First-principles data

According to PBE, a Sn_P center (site 1 of 2) in NbP [Imm2, no. 44] (doped at 1 in 18, biaxially strained by -3% in the (100) plane) has a lattice parameter a of 3.242 Å, a lattice constant b of 3.484 Å, a lattice constant c of 11.09 Å, an average nearest-neighbor distance at the 6-coordinate dopant site of 2.662 Å and a change in cell volume per atom of 1.222 %.

According to r2SCAN, a Sc_Ca center in CaHgGeSb₂ [P6̄m2, no. 187] (12.5% Sc substitution) has a lattice parameter a of 4.539 Å, a lattice constant c of 16.64 Å and a change in cell volume per atom of -3.462 %.

Experiment gives Ni3Si (Pm-3m) a = 3.5 Å (L1_2). According to PBEsol, Ni₃Si [Pm3̄m, no. 221] has a lattice parameter a of 3.461 Å.

According to PBEsol, TaMoCo6 [P-6m2] has a lattice parameter a of 5.069 Å and a lattice constant c of 4.063 Å.

According to PBEsol, a Ga_Al center in Cr3Si-type Mo₃Al (1 of 8 replaced) has a lattice parameter a of 4.922 Å, an average nearest-neighbor distance at the 12-coordinate dopant site of 2.752 Å and a change in cell volume per atom of -0.060 %.

At the PBE level, CoCl₂ [I4̄2d, no. 122] shows a lattice parameter a of 5.794 Å and a lattice constant c of 9.937 Å.

According to PBEsol, Bi substituting for Mn (site 3 of 3) in Cd2Mn3Te5 [Cm] (1 in 9) (remark: not the ground state) has a lattice parameter a of 7.744 Å, a lattice constant b of 4.542 Å, a lattice constant c of 18.45 Å, an average nearest-neighbor distance at the 4-coordinate dopant site of 3.072 Å and a change in cell volume per atom of 0.785 %.

At the PBEsol level, Mg4Se3Te [Cm] shows a lattice parameter a of 15.73 Å, a lattice constant b of 4.308 Å, a lattice constant c of 7.443 Å, a ρ of 3.445 g/cm3, an average nearest-neighbor distance ⟨dNN⟩ of 2.597 Å and a conventional unit cell angle β of 118.1 °.

In the lab, PtSi (Pnma) shows a = 5.595, b = 3.603, c = 5.932 Å (diffraction, on the paper's own axes) and a density of 12.47 g/cm³ (orthorhombic). At the PBEsol level, orthorhombic PtSi [Pnma] shows a lattice parameter a of 5.582 Å, a lattice constant b of 3.607 Å, a lattice constant c of 5.940 Å, a ρ of 12.39 g/cm3, an average nearest-neighbor distance ⟨dNN⟩ of 2.426 Å and a minimum nearest-neighbour distance of 2.426 Å.

At the r2SCAN+D3(BJ) level, a Br_Se center (site 2 of 4) in WHf₃Se₈ [Pmm2, no. 25] (1 of 16 replaced) shows a lattice parameter a of 3.539 Å, a lattice constant b of 13.01 Å, a lattice constant c of 6.197 Å, an average nearest-neighbor distance at the 3-coordinate dopant site of 2.782 Å and a change in cell volume per atom of -0.217 %.

At the PBE+D3(BJ) level, a Br_Se center (site 4 of 4) in ordered W₀.₇₅Mo₀.₂₅Se₂ [Pmm2, no. 25] (12.5% Br substitution) shows a lattice parameter a of 3.273 Å, a lattice constant b of 12.99 Å, a lattice constant c of 5.660 Å, an average nearest-neighbor distance at the 3-coordinate dopant site of 2.651 Å and a change in cell volume per atom of 1.097 %.

According to PBEsol, Ba₂BiSbO₆ [P4/mmm, no. 123] has a lattice parameter a of 4.299 Å, a lattice constant c of 8.561 Å, a ρ of 7.360 g/cm3, an average nearest-neighbor distance ⟨dNN⟩ of 2.282 Å and a mean separation ⟨d⟩ between bismuth and its 6 closest neighbors of 2.190 Å.